DFT-PBEsol run on AuV2Ti (space group F-43m) (remark: without LO-TO splitting) finished: highest phonon wavenumber at q = 0 (without LO–TO splitting) = 242 cm⁻¹
optB88-vdW run on IrY3Mg3Si2 (space group P-62m) finished: density of states within about 0.2 eV of the Fermi energy = 0.503 states/eV per atom
DFT (r2SCAN) run on Al2LuSi2 (space group P-3m1), +1.6% biaxial strain in the (0001) plane finished: lowest Γ-point phonon frequency excluding acoustic modes (imaginary reported as negative) = 147.4 cm⁻¹
MACE-MPA-0 (machine-learned potential) run on ordered KTe0.5S1.5 (space group Cc) finished: formation energy from the elements = -0.8 eV per atom
hybrid DFT (HSE06) run on NbAs (space group I41md), -1.2% biaxial strain in the (100) plane finished: calculated band gap = 0.0 eV; vs expt.: unstrained NbAs (I41md): band gap 0 eV (a metal, no gap)
DFT-PBEsol run on V2AlC (space group R-3m) (remark: without LO-TO splitting) finished: highest phonon wavenumber at q = 0 (without LO–TO splitting) = 737 cm⁻¹
hybrid DFT (HSE06) run on Al3GaP2As2 (space group R3m) finished: calculated band gap = 2.1 eV
DFT (LDA) run on In2MgTe4 (space group I4/m) finished: m_e* = 0.21 mₑ